Formula	Symmetry	Case	expt.	Theory	Remark	Result
Ag2NbO3	P21/c, monoclinic	-	-	r2SCAN	-	heat of formation -1.74 eV per atom
Bi2CrSbS6	P21/m	-	-	r2SCAN	the magnetic order is undecided	largest atom-resolved magnetic moment 2.79 μB; saturation magnetization 0.15 T; energy of the lowest non-ferromagnetic order relative to the ferromagnetic state 0.0 meV per magnetic atom
HgVO3	R-3c, rhombohedral	-	-	r2SCAN	-	largest atom-resolved magnetic moment 0.87 μB; saturation magnetization 0.21 T; magnitude of the spin polarisation of the Fermi-level density of states 100 %; energy of the lowest non-ferromagnetic order relative to the ferromagnetic state 27 meV per magnetic atom
CoPdSn	P4/nmm	no spin	-	r2SCAN	-	cell volume per atom 15.9 A^3/atom
ordered HfZrMn3In0.5Ga0.5	P-3m1, trigonal	-	-	r2SCAN	-	incompressibility 90 GPa
RuTe2	Pa-3, cubic	-	-	r2SCAN	-	energy required to release Te as the elemental solid 0.58 eV per Te atom
Rh2O3(II)-type Fe2O3	-	-	Fe2O3 (R-3c): volume 10.06 Å³/atom (diffraction)	r2SCAN+U+rVV10	-	cell volume per atom 9.8 A^3/atom
Li2V(PO4)F2	Pna21	-	-	r2SCAN+U	the magnetic order is undecided	net magnetization 0.20 Bohr magnetons per atom
ZrW	R-3m, rhombohedral	-	-	r2SCAN	-	net magnetization 0.00 Bohr magnetons per atom
YH2IO6	P21/c, monoclinic	-	-	r2SCAN+rVV10	-	crystal density 4.58 g/cc; E_compound − E_competing phases 48 meV per atom; cohesive energy 4.22 eV per atom
V3O4	I41md, tetragonal	-	-	HSE06	-	calculated E_g 1.59 eV
Nb4ZnSi7	C2, monoclinic	-	-	r2SCAN	-	cell volume per atom 14.8 A^3/atom